DFT results

RaPtI6 in F-43m, cubic by r²SCAN+rVV10 -> theoretical density 5.89 g/cc, energy relative to the most stable decomposition products 52 meV/atom, cohesive energy (E_coh) 2.89 eV atom⁻¹
PbSnO3 in R3c, rhombohedral by DFT (r2SCAN) -> incompressibility 134 GPa
K4Mn5Fe3As8 in C222 by DFT (r2SCAN) -> largest local moment 3.94 μ_B, magnetisation μ0M 0.00 T, abs(P(EF)) 5 %
ScTiZn2 in Fm-3m, cubic by DFT-PBE -> computed bandgap energy 0.00 eV
Cs2NaLaAs2 in Ibam, orthorhombic by DFT (r2SCAN) -> atomic volume 38.6 Å³ per atom
Li2TiSiO5 in P-1 by r²SCAN+U -> atomic volume 10.6 Å³ per atom
ZrFeSi in Pnma by DFT (r2SCAN) -> magnetic moment 0.67 μB per atom
SrMnGe in Amm2 by DFT (r2SCAN) (remark: the magnetic order is undecided) -> largest local moment 4.04 μ_B, magnetisation μ0M 0.22 T, abs(P(EF)) 2 %, E(lowest non-FM order) − E(FM) -148 meV per magnetic atom; vs experiment: SrMnGe (P4/nmm): ordered moment 3.29 μB (for Mn, at a low temperature, by neutron diffraction)
K4Pt5Ge3 in R3, rhombohedral, no spin by DFT (r2SCAN) -> theoretical density 7.24 g/cc, cohesive energy (E_coh) 3.99 eV atom⁻¹, electronic density of states at the Fermi level N(EF) 0.31 per eV per atom
Ti4Co3Ni9 in P63/mmc, hexagonal by DFT (r2SCAN) -> ΔHf -0.37 eV atom⁻¹
MnZnGe in P4/nmm, tetragonal by DFT (r2SCAN) -> atomic volume 15.8 Å³ per atom
CoPd5P in P4/mmm by DFT (r2SCAN) -> incompressibility 179 GPa
BaIrSbF in P4/mmm, tetragonal by r²SCAN, quasi-harmonic to first order -> direction-averaged linear expansion coefficient αL(300 K) computed with the r2SCAN functional 12.5 ppm/°C, linear thermal expansivity α averaged from 300 K to 1000 K using the r2SCAN meta-GGA 13.0 ppm/°C, thermodynamic Gruneisen parameter γth at T = 300 K from the r2SCAN meta-GGA 1.46
LuSBr in Pmmn, orthorhombic by hybrid DFT (HSE06) -> computed bandgap energy 3.84 eV
ScHfB4 in P6/mmm, hexagonal by DFT (r2SCAN) -> incompressibility 224 GPa
CaCu5-type YCo5, transition: Curie by PBE force theorem, mean field -> mean-field TC from force-theorem exchange parameters 1288 K
Li2CO3 in C2 by DFT (r2SCAN) -> atomic volume 11.0 Å³ per atom; vs experiment: Li2CO3 (C2/c): volume 9.88 Å³/atom (diffraction)
Li2TiO3 in P3112, trigonal by DFT (r2SCAN) -> incompressibility 145 GPa
Bi4Te3Se3 in P-3m1 by a Pourbaix diagram (r²SCAN+rVV10, with tabulated energies of ions and oxides) -> maximum fraction of atoms other than O and H dissolved or released as gas at pH 7 between −0.7 and 0.7 V 60 %, V(O-containing solid products)/V(parent) at maximum ΔG_pbx over −0.7 to 0.7 V, pH 7 0.7, max. ΔG_pbx (pH 7, −0.7 to 0.7 V) 0.71 eV atom⁻¹
LaCo3Ni2 in P6/mmm, double counting: fixed, kelvin: 600 by PBEsol+DMFT at 600 K with a fixed double counting, paramagnetic -> DMFT gap in the paramagnetic phase 0.0 eV, effective mass enhancement from dynamical mean-field theory 2.2, γ per formula unit (DMFT) 98.3 mJ/(mol K²), largest long-lived local moment along one axis in paramagnetic DMFT 0.8 μ_B, max. local √⟨m_z²⟩ (DMFT) 1.62 μ_B
TiNb2 in P4/nmm, tetragonal by DFT-PBE -> atomic volume 17.8 Å³ per atom
K2PtBr6 in P21/c, monoclinic by r²SCAN+rVV10 -> atomic volume 29.5 Å³ per atom; vs experiment: K2PtBr6 (Fm-3m): volume 30.80 Å³/atom (diffraction)
BaVS3 in Cmc21, orthorhombic by r²SCAN+rVV10 -> current spin polarization along the optimal direction 0.0 %, largest altermagnetic band splitting 0.00 eV, mean altermagnetic band splitting 0.000 eV, energy by which the lowest altermagnetic ordering is favored over its best non-AM competitor -22.3 meV per magnetic atom
BaGe2S5 in C2 by r²SCAN+rVV10 -> magnetic moment 0.00 μB per atom